Calculated properties

Ti3Ge (space group Pm-3n) / r2SCAN / average volume per atom 16.0 Å³/atom
KSr2Nb3O9 (space group P-3m1) / r2SCAN / average volume per atom 13.0 Å³/atom
InSn3I8 (space group R-3m) / r2SCAN+rVV10 / average volume per atom 40.1 Å³/atom
Mg2RuGa3 (space group R-3m) / r2SCAN / average volume per atom 16.4 Å³/atom
CH8AsN3O4 (space group P2_1/c) / r2SCAN+rVV10 / average volume per atom 9.0 Å³/atom; vs measured: volume = 9.58 Å³/atom (295 K, diffraction)
Y3AuC2 (space group P63/mmc) / r2SCAN / average volume per atom 19.4 Å³/atom
Sc6GaS4 (space group Cmcm) / r2SCAN / average volume per atom 18.9 Å³/atom
BaNbF6 (space group P-1) / r2SCAN / average volume per atom 14.7 Å³/atom
Ta6AlSn (space group Pm-3) / r2SCAN / average volume per atom 18.0 Å³/atom
CrHfNbO6 (space group P4_2nm) / r2SCAN+U / average volume per atom 11.4 Å³/atom
GeV2S4 (space group C2/m) / r2SCAN / average volume per atom 18.2 Å³/atom
Pd4Au2Ga (space group P1) / r2SCAN / average volume per atom 15.7 Å³/atom